## PtNiGeSi (Pmm2), (110) surface, 9.5 Å film
PBEsol results
avg. NN distance r_NN: 2.357 angstrom
height difference between the highest and lowest nuclei in the film: 7.368 angstrom
min. internuclear distance: 2.275 angstrom

## B3 V2 (No. 63), (001) surface plane, 8.9 Å film
PBE results
avg. NN distance r_NN: 1.926 angstrom
height difference between the highest and lowest nuclei in the film: 7.486 angstrom
min. internuclear distance: 1.700 angstrom

## Ti2NbVN4 (Pmmm)
r2SCAN+rVV10 results
density of states within about 0.4 eV of the Fermi energy: 0.554 states/eV per atom

## Ag, (111) film, about 12 Å thick, with Cu for the outermost Ag
PW91 results
theoretical band gap E_g: 0.00 eV

## Ge2 W1 (No. 139), (110) surface plane, 11.7 Å film
RPBE results
density of states within about 0.2 eV of the Fermi energy: 0.582 states/eV per atom

## zinc-blende SiGe, neutral Si-on-Ge antisite defect, 32-atom cell
r²SCAN results
theoretical largest energy gap near the Fermi level: 0.792 eV
theoretical occupied-unoccupied gap: 0.792 eV
experiment: Si0.5Ge0.5 (alloy, amorphous): optical gap = 1.45 eV (film, hydrogenated a-Si,Ge:H, about 50 at.% Ge, glow discharge, Tauc plot)

## LiAuAsCl (Pmmn), (010) surface, 9.5 Å film
PBE+D3(BJ) results
workfunction: 4.58 eV

## C1 N2 Nb4 (No. 119)
PBEsol results
elastic stiffness coefficient c33: 569.8 GPa
elastic stiffness coefficient c44: 109.7 GPa

## Al1 As6 In5 (No. 156), substitutional Pb impurity at the In site (site 1 of 5), 1 in 15
PBE+D3 results
remark: doubtful
net μ_spin per cell: 0.362 μB
largest on-site spin moment: 0.068 μB

## L12 MnZn3 (No. 221)
PBE results
remark: not the ground state
a: 3.805 angstrom
crystal density: 7.569 g/cm^3
avg. NN distance r_NN: 2.690 angstrom
min. internuclear distance: 2.690 angstrom
experiment: a = 3.86 Å (diffraction)

## MnP-type NiSi (Pnma), (100) surface, 5.2 Å film
LDA results
remark: doubtful: it includes the strain energy of another functional's geometry
surface energy γ: 2.55 J/m^2

## As1 Cd1 (No. 61), (001) surface plane, 8.0 Å film
rev-vdW-DF2 results
theoretical band gap E_g: 0.72 eV

## FeB-type HfSi, (010) surface plane, 7.5 Å film
MS2 results
workfunction: 3.59 eV

## As1 Nb4 P3 (No. 25), substitutional Zr impurity at the Nb site (site 3 of 4), under -2% of biaxial strain in the (001) plane ({001} on the underlying tetragonal axes), 6.25% Zr
PBEsol results
density of states within about 0.4 eV of the Fermi energy: 0.369 states/eV per atom

## Cd2AsCl (P3m1), (11-20) surface, 9.0 Å film
PW91 results
remark: doubtful: it includes the strain energy of another functional's geometry
surface energy γ: 0.10 J/m^2

## Bi2 O2 Te1 (No. 139), (101) surface plane, 7.6 Å film
PBE+D3(BJ) results
CBM depth below vacuum: 3.32 eV

## rock-salt LaSb, (001) surface plane, 13.1 Å film
PBEsol results
remark: doubtful
density of states within about 0.2 eV of the Fermi energy: 0.112 states/eV per atom

## HfZrN2Cl2, neutral Hf vacancy in a sheet, 24-atom cell
PBEsol results
remark: doubtful
workfunction: 6.62 eV

## C2 Hf1 Zr1 (No. 123), substitutional P impurity at the C site (next to 2 Hf and 4 Zr), 1 in 16
r²SCAN results
a: 3.334 angstrom
c: 4.711 angstrom
average distance from the impurity site to the 6 nearest atoms: 2.470 angstrom
change in average atomic volume: 2.589 %

## Hf1 O4 Si1 (No. 216), substitutional Ag impurity at the Si site, 1 in 4
HSE03 results
theoretical largest energy gap near the Fermi level: 2.395 eV
theoretical occupied-unoccupied gap: 0.463 eV
net μ_spin per cell: 1 μB
largest on-site spin moment: 0.217 μB
experiment: undoped Hf1 O4 Si1 (amorphous): band gap = 6.0 eV

## Hf2 O8 Si1 Sn1 (No. 47)
PBE results
harmonic mean of the directional hole effective masses: 2.393 m0
Voigt–Reuss–Hill shear modulus: 97.68 GPa
Hill-averaged Young's modulus: 253.5 GPa
largest normal-mode wavenumber at the simulation cell's Brillouin-zone center: 848.7 1/cm
Poisson's ratio (Voigt–Reuss–Hill average): 0.297
longitudinal sound velocity v_l (polycrystalline): 6.712 km/s

## HgTe (F-43m), (110) surface, 11.8 Å film
PBEsol results
IP: 4.95 eV
experiment: HgTe (F-43m): ionisation energy = 5.5 eV (photoelectric threshold)

## Si2 Zr1 (No. 63), (001) surface plane, 5.5 Å film
PBEsol results
density of states within about 0.2 eV of the Fermi energy: 0.481 states/eV per atom

## C49 TiSi2, (001) surface plane, 8.9 Å film
r²SCAN results
remark: doubtful: it includes the strain energy of another functional's geometry
surface energy γ: 1.68 J/m^2